First-principles data

r2SCAN meta-GGA gives MnNiO8P2 (space group C2/m, no. 12) a magnetic moment of 0.00 μB per atom.
DFT (PBE) gives Au2BaS2 (space group I41/amd, no. 141) a magnetic moment of 0.00 μB per atom.
r2SCAN meta-GGA gives Ag2C6CuN6Na3 (space group C2/m, no. 12) a formation energy of -0.03 eV per atom.
r²SCAN+D4 predicts that H4POI (space group Cm) has a density of 2.47 g/cm³ and an energy above competing phases of 133 meV/atom.
r²SCAN+rVV10 gives Sr2CoO3F (space group I4mm) a formation energy of -2.73 eV per atom.
r2SCAN meta-GGA gives Mg3B2N4 (space group P42/mcm) a magnetic moment of 0.00 μB per atom.
PBEsol+DMFT at 600 K with U = 7.8 eV and a fixed double counting, paramagnetic predicts that Ni9Sn (space group P4/mmm) (u: 7.8, double counting: fixed, kelvin: 600) has a paramagnet's gap by DMFT of 0.0 eV, a mass enhancement by DMFT of 2.0, an electronic heat capacity coefficient γ by DMFT, per formula unit of 128.7 mJ/(mol K²), a paramagnet's largest lasting local moment along one axis by DMFT of 0.3 μB and a largest instantaneous local moment along one axis by DMFT of 1.05 μB.
r2SCAN meta-GGA gives InNbRh2 (space group Fm-3m, no. 225) a volume of 16.3 Å³ per atom.
r2SCAN meta-GGA gives F6SrZr (space group P21/m, no. 11) a magnetic moment of 0.00 μB per atom.
DFT (PBEsol) predicts that Ni4RhSc (space group F-43m, no. 216) has a volume of 12.3 Å³ per atom.
rev-vdW-DF2 predicts that AcHBr2 (space group P63/mmc) has a volume of 27.6 Å³ per atom.
r²SCAN+U predicts that Fe2O7Sr3 (space group I4/mmm, no. 139) has a density of 5.41 g/cm³, an energy above competing phases of 0 meV/atom and a states at Fermi level of 0.09 per eV per atom.
r²SCAN+rVV10 predicts that MnSc2Se4 (space group Cmmm) (remark: the magnetic order is undecided) has a largest atomic moment of 4.25 μB, a magnetisation of 0.00 T, a size of the spin polarisation at Fermi level of 0.0 % and a lead of parallel spins over the best other order of -2 meV per magnetic atom. Measurements on MnSc2Se4 (Fd-3m) find an ordered moment of 3.57 μB (for Mn, 1.25 K, neutron powder diffraction) and a saturation moment per atom of 0.6786 μB (single crystal, in a saturating field, 0.5 K, pulsed-field magnetization to 23 T).
r2SCAN meta-GGA predicts that AsHf3Rh3Sb2 (space group Imm2, no. 44) has a formation energy of -1.05 eV per atom.
r2SCAN meta-GGA gives BiCo2GdO6 (space group Pmc21, no. 26) a density of 8.95 g/cm³, an energy above competing phases of 47 meV/atom and a cohesive energy of 5.16 eV/atom.
r²SCAN+U+rVV10 gives Mn2O7Se2 (space group Cm, no. 8) a density of 4.35 g/cm³.
r2SCAN meta-GGA predicts that B5CuScTi2 (space group P-3m1, no. 164) has a volume of 10.0 Å³ per atom.
r2SCAN meta-GGA gives Br2Cl2OTe (space group P1, no. 1) an electronic permittivity by r2SCAN of 4.16.
r2SCAN meta-GGA gives Cl6SnZr (space group P31c, no. 159) a volume of 31.1 Å³ per atom.
r2SCAN meta-GGA gives BaGe2Lu2O8 (space group R-3, no. 148) a volume of 12.8 Å³ per atom.
r²SCAN+U gives F2Ni9O8 (space group C2/m, no. 12) a theoretical band gap of 3.37 eV.
r²SCAN+U gives Cl6MnTl2 (space group I-4, no. 82) a density of 4.42 g/cm³ and an energy above competing phases of 65 meV/atom.
r2SCAN meta-GGA predicts that B2 YRh (space group Pm-3m) has a bulk modulus of 117 GPa.
r2SCAN meta-GGA predicts that Be6Ir3Os4Re2 (space group I4/mmm, no. 139) has a magnetic moment of 0.00 μB per atom.
r²SCAN+rVV10 gives In2PbSe4Zn (space group Cmc21, no. 36) a density of 6.39 g/cm³, an energy above competing phases of 114 meV/atom and a cohesive energy of 3.20 eV/atom.
r²SCAN+rVV10 gives Rb2NaBiCl6 (space group Fm-3m) a volume of 30.5 Å³ per atom.
r2SCAN meta-GGA predicts that BrCuY2 (space group R-3m, no. 166) has a theoretical band gap of 0.00 eV.
r2SCAN meta-GGA gives LiBeN (space group P213) a shear modulus of 92 GPa and a Young's modulus of 220 GPa.
r2SCAN meta-GGA gives AsRhV (space group Pnma, no. 62) a bulk modulus of 170 GPa.
an independent-particle absorption spectrum (r²SCAN+D4, shifted to HSE06's gap) predicts that 2H-WS2 (space group P63/mmc) (gap: HSE06, wavelength: 589, thickness: 500) has a theoretical height of the onset of absorption above the band gap of 0.64 eV, a spread of the onset of absorption between polarisations of 0.81 eV, an absorption coefficient at 589 nm of 0.00 per μm, a limiting solar efficiency of a film 500 nm thick of 11.6 %, a refractive index at 589 nm of 3.85 and a birefringence at 589 nm of 1.280. Experimentally, WS2 (P63/mmc) has a refractive index of 2.44 (layered, uniaxial, at 1550 nm, along c, spectroscopic ellipsometry) and a size of the birefringence of 1.31 (roughly, optically negative, for light of 1,550 nm, by spectroscopic ellipsometry, on exfoliated multilayer flakes).
an independent-particle absorption spectrum (r²SCAN+rVV10, shifted to HSE06's gap) predicts that In2S4Sr (space group Cmcm, no. 63) (gap: HSE06, wavelength: 589, thickness: 500) has a theoretical height of the onset of absorption above the band gap of 0.24 eV, a spread of the onset of absorption between polarisations of 0.29 eV, an absorption coefficient at 589 nm of 1.82 per μm, a limiting solar efficiency of a film 500 nm thick of 20.0 %, a refractive index at 589 nm of 2.95 and a birefringence at 589 nm of 0.178.
r²SCAN+U gives Cs2O13Ti2U3 (space group R-3m, no. 166) (remark: the magnetic order is undecided) a magnetic moment of 0.10 μB per atom.